DFT results

* Rb<sub>3</sub>Sm<sub>2</sub>HoTe<sub>6</sub> [C2/m, #12]: r2SCAN+rVV10 E<sub>form</sub> -1.7 eV/atom
* Th2Ni17-type Y<sub>2</sub>Zn<sub>17</sub>: r2SCAN E<sub>form</sub> -0.3 eV/atom [lab value: Y2Zn17 (R-3m): formation enthalpy -533 kJ/mol (298 K, Zn vapour pressure)]